DFT results

Formula & Space group & System & Functional & Result \\
\hline
ZrTaN3 & R-3 & - & DFT-r2SCAN & computed least direct gap 2.05 eV \\
half-Heusler LiInSi & - & - & r²SCAN+rVV10 & shear modulus 47 GPa; Young's modulus 111 GPa \\
YZrTiN3 & No. 156 & - & DFT-PBEsol & density 6.43 g/cm³; energy above competing phases 78 meV/atom; states at Fermi level 0.33 per eV per atom \\
MgAl2As2Se & No. 44 & - & DFT-HSE06 & computed least direct gap 2.72 eV; computed band gap with spin-orbit coupling 2.53 eV \\
Sr6Mg23Bi(110) & No. 225 & - & DFT-r2SCAN & surface energy 0.71 J/m² \\
La8Ti3W13O51 & No. 156 & pH: 7 & a Pourbaix diagram (r²SCAN, with tabulated energies of ions and oxides) & driving force to decompose in water at pH 7 and 1.23 V 0.27 eV per atom; share of its atoms other than O and H that dissolve or leave as gas at pH 7 and 1.23 V 88 %; volume of the solids with oxygen that it turns into at pH 7 and 1.23 V, over its own 0.1 \\
TlCaF3 & No. 161 & - & DFT-r2SCAN & formation energy -3.27 eV per atom \\
KNa9In2O8 & Pnma & - & DFT-r2SCAN & shear modulus 27 GPa; Young's modulus 69 GPa \\